formula & symmetry & system & observed & theory & remark & result \\
\hline
Cu2AlSi4O12H & P1 & - & - & r²SCAN+U+rVV10 & - & calculated least direct gap 2.31 eV \\
ZnPt8OsNi6 (111) & I4/mmm & - & - & RPBE & - & adsorption energy of H by RPBE -0.41 eV; adsorption energy of OH by RPBE 0.12 eV; adsorption energy of H less that of OH by RPBE -0.53 eV \\
Sc15AuGe8Se32 & C2/m & - & - & r²SCANh & - & calculated band gap 0.89 eV \\
LuZrGa4 & Imm2 & - & - & r²SCAN & - & density 8.33 g/cm³; cohesive energy 4.19 eV/atom; states at Fermi level 0.355 per eV per atom \\
UFeAs & Pnma & - & - & r²SCAN & the magnetic order is undecided & magnetic moment 0.33 μB/atom \\
Au2HfAl & Fm-3m & (331) surface & - & PBEsol & perhaps lowered by a distortion & surface energy 1.40 J/m2 \\
Au6Y2Cs & P6/mmm & - & - & r²SCAN & - & bulk modulus 53 GPa \\
Sr2CdGe3(PO4)6 & C2/c & - & - & r²SCANh & - & formation energy -2.42 eV/atom \\
AuTlTe2 & Cmcm & - & - & HSE06 & - & calculated least direct gap 1.04 eV; calculated band gap with spin-orbit coupling 0.49 eV; density 6.91 g/cm³; energy above competing phases 30 meV/atom \\
CoGe2O6 & P42/mnm & - & - & r²SCAN+U & - & bulk modulus 255 GPa \\
Ba2IrO4 & I4/mmm & - & - & r²SCAN & - & density 8.19 g/cm³; energy above competing phases 14 meV/atom; cohesive energy 5.35 eV/atom; states at Fermi level 0.38 per eV per atom \\
GaRh4GeAs2 (011) & Pm & - & - & r²SCAN+rVV10 & - & surface energy 1.62 J/m2 \\
MnZrSi & P4/nmm & - & - & r²SCAN & - & density 5.94 g/cm³; energy above competing phases 45 meV/atom; cohesive energy 5.25 eV/atom; states at Fermi level 0.50 per eV per atom \\
CdLi2GeO4 & I-42m & - & CdLi2GeO4 (Pmn21): volume 11.65 Å³/atom (diffraction) & HSEsol & - & volume 11.2 Å³/atom \\
TlBr2Cl (101) & Pnna & - & - & HSE06, with the vacuum from r²SCAN+rVV10 & - & electron affinity by HSE06 at the most stable face 6.02 eV \\
GdAs31Te16Se32 & Cm & - & - & r²SCAN+rVV10 & - & volume 26.1 Å³/atom \\
Zr3BaN4 & R-3m & - & - & r²SCAN & - & volume 13.9 Å³/atom \\
GaIrMg2 & P63/mmc & - & - & r²SCAN+rVV10 & - & magnetic moment 0.00 μB/atom \\
AlCo4Fe3 & Im-3m & - & - & r²SCAN, from the Fermi surface & - & mean plasma frequency 5.30 eV \\
NiCo2Mg2Si & Cmcm & - & - & PBEsol & - & density 5.52 g/cm³; energy above competing phases 22 meV/atom; states at Fermi level 0.64 per eV per atom \\
Cd2Ga3As3Se2 & Imm2 & - & - & r²SCAN+rVV10 & - & bulk modulus 65 GPa \\
Al2TmGe2 (0001) & P63/mmc & - & - & r²SCAN & - & work function 4.40 eV \\
Ca23HgSn4O32 & Cmmm & - & - & r²SCANh & - & calculated band gap 3.69 eV \\
RhTmGe & Pnma & - & - & r²SCAN & - & volume 18.0 Å³/atom \\